DFT results

Crystal; Symmetry; Case; Theory; Remark; Magnetic moment [μB/atom]; lab value
rhombohedral CuMnS₂; R3̄m; -; DFT (PBE); not the ground state; 1.00; -
LiCrSnO4; Imma; -; r2SCAN meta-GGA; -; 0.00; -
rhombohedral IrCo; R3̄m; +0.5% isotropic strain within the (0001) plane; DFT (PBEsol); -; 0.00; -
monoclinic NiWO₄; -; alternating spin-up and spin-down (001) planes; SCAN; -; 0.00; -
monoclinic HMnO₂; P2₁/c; +3% uniaxial deformation along [100]; DFT-LDA; -; 0.50; -
CoPt3Cu2; P3m1; -4.5% biaxial strain in the (11-20) plane; revPBE; -; 0.38; -
hexagonal ZrMn₆Al₃As₃; P6̄m2; -; DFT (PBEsol); -; 0.89; -
tetragonal PbVO₂Se; P4/mmm; lattice parameters set to PbZrO₂Se values; DFT-LDA; -; 0.20; -
monoclinic Ti₂Fe₄O₉; Cc; -; r2SCAN meta-GGA; -; 0.00; -
rhombohedral Ba₆Mn₅O₁₅; R3; -; PBE+U; -; 0.19; -
FeBiSbTe4; -; sheet; DFT (PBEsol); -; 0.55; -
CrGaS₂Cl₂; -; two-dimensional (2D) nanosheet; PBEsol+U; -; 0.50; -
monoclinic Sr₂VAs₂O₉; Cc; -; r2SCAN meta-GGA; -; 0.07; -
orthorhombic BaV₂Nb₂O₉; Cmc2₁; -; PBE+U; -; 0.29; -
NdOCl; P4/nmm; +1% uniaxial strain along [100]; DFT (PBEsol); -; 1.00; -
tetragonal CoFe₃; P4/mmm; -0.75% isotropic strain within the (001) plane; DFT (PBE); -; 2.26; unstrained Fe0.75Co0.25 (alloy, Im-3m): saturation moment per atom 2.45 μB (magnetization)
cubic CoRh₂O₄; Fd3̄m; (001) in-plane biaxial strain of +2%, no out-of-plane cell relaxation; r2SCAN meta-GGA; -; 0.00; -
orthorhombic Fe₃CoB₂; Fmm2; +1.6% isotropic strain within the (010) plane; DFT (PBEsol); -; 0.96; -
tetragonal Gd₂La₅Pt₁₆; I4̄2m; -; PBE+U; -; 0.62; -
cubic MnRh₂Ti; Fm3̄m; -; RPBE; -; 1.20; -
beta-Co; -; -; DFT-LDA; -; 1.51; saturation moment per atom 1.7 μB (fcc, bulk phase value)
trigonal CaCr₂Si₂O₈; P3̄c1; -; PBE+U; -; 0.00; -
monoclinic Co₄VZrSi₄; C2/m; -; DFT-LDA; -; 0.00; -
monoclinic MoSn₂S₆; C2/m; -3.6% isotropic strain within the (001) plane; DFT-LDA; doubtful: the run may have ended in a false, metastable or unconverged electronic or spin state; 0.02; -
rutile VO₂; P4₂/mnm; -2.4% uniaxial deformation along [001]; DFT (PBE); -; 0.33; -
NiCl2; -; sheet; r2SCAN+rVV10; -; 0.67; -
rhombohedral ZrTi₂Cr₂N₅; R3m; -; DFT (PBE); -; 0.43; -
murdochite-type Ni₆MnO₈; -; -; r2SCAN meta-GGA; not the ground state; 1.00; -
hexagonal Fe₃Pd; P6̄m2; -; WC; -; 2.14; -
rhombohedral Mn₂Co₄SnSb; R3̄m; -; LDA (VWN); -; 1.33; Co2MnSn0.5Sb0.5 (alloy, Fm-3m): saturation moment per atom 1.315 μB (5 K, SQUID)
YNdO3; P3m1; at 8 GPa; DFT (PBE); -; 0.60; -
tetragonal HfNi₁₂Ga₃; P4/mmm; +1% isotropic strain within the (001) plane; DFT (PBE); -; 0.00; -